DFT results

Compound	Space group	System	measured	Functional	Remark	Result
C3Ge3PbSi4Sn	Cm	-	-	PET-OMat-S (machine-learned potential)	-	formation energy 0.46 eV/atom
fcc palladium	-	(111) face, film thickness 11.4 Å	work function = 5.67 eV ((111) face, from a review of measurements)	GGA-PBEsol	-	work function 5.36 eV
orthorhombic MgGeN2	Pna21	(010) surface, 6.6 Å film	-	PBE0@PBE	-	electron affinity 2.71 eV
SrCdSbF	P4/nmm	(100) surface, 6.6 Å film	-	HSE06@PBE	-	calculated smallest direct gap 0.643 eV
F4MgZn	I4_1md	-	-	GGA-PBEsol	-	volume 11.3 Å³/atom
γ-nickel	-	-	volume = 10.94 Å³/atom (diffraction)	EAM (force field)	-	volume 10.9 Å³/atom
Cu3Sn	-	(0001) film, about 8 Å thick, with Ga for the outermost Sn	-	GGA-PBE	-	density of states within about 0.2 eV of the Fermi level 0.451 states/eV per atom
anti-rutile dititanium nitride	-	(100) face, film thickness 9.9 Å	-	GGA-PBEsol	doubtful: it includes the strain energy of another functional's geometry	surface energy 3.32 J/m2
Si4Ge3C	P-43m	-	-	GGA-PBE	-	longitudinal speed of sound in a polycrystal 6.803 km/s; transverse speed of sound in a polycrystal 4.078 km/s; elastic Debye temperature 506.9 K
Pb2CdAs2	Cmc21	-	-	GGA-PBE	-	transverse speed of sound in a polycrystal 1.276 km/s; elastic Debye temperature 139.6 K
NaLaO2	I41/amd	-	-	GGA-PBE	-	elastic constant C44 39.03 GPa; Poisson's ratio (Hill average) 0.308; longitudinal speed of sound in a polycrystal 5.235 km/s; transverse speed of sound in a polycrystal 2.758 km/s; elastic Debye temperature 359.4 K
MnSeO3 (manganese selenite)	Pnma	(100) face, film thickness 9.0 Å	-	HSE	not the ground state	magnetic moment 1.00 μB/atom